Compound  Space group  System  Theory  Calculated band gap [eV]  experimental value
MoCrB₈  C2/m, no. 12  -  GGA-PBEsol  0.0  -
barium titanium oxide (BaTiO₃)  Amm2, no. 38  +3% equibiaxial strain in (001), other strain components zero  GGA-PBEsol  2.2  BaTiO3 (P4mm): band gap 3.3 eV (n-type)
ordered Ta₀.₅Nb₀.₅Te₂  P6̄m2, no. 187  biaxial ε_∥ = +1%, (0001) plane  rev-vdW-DF2  0.0  -
PbFCl-type zirconium oxysulfide  -  -  HSE06@PBE  1.8  -
ordered Mg₀.₂₅Zn₀.₇₅O  Cm, no. 8  ordered variant in Cm  PBE+D3(BJ)  1.4  Mg0.25Zn0.75O (alloy, wurtzite, P63mc): band gap 3.8 eV (film, 300 K, optical absorption)
Sc3GaO6  R3  -  optB88-vdW  4.2  -
Ge7Si  R3  +1.5% shear strain between [0001] and [1-100]  GFN1-xTB (tight binding)  0.0  -
In₄Al₂As₅Sb  Cm, no. 8  -  HSE  0.9  -
Cs5SeCl3  P-62m  -  PW91  1.0  -
ordered Sn₀.₁₂₅Ge₀.₈₇₅Se  Cm, no. 8  biaxial ε_∥ = +0.8%, (001) plane  PBE0@PBE  2.2  -
SnSSe  -  ultrathin sheet  LDA  0.8  -
Pt₃SSe₅  -  ultrathin sheet  RPBE  1.5  -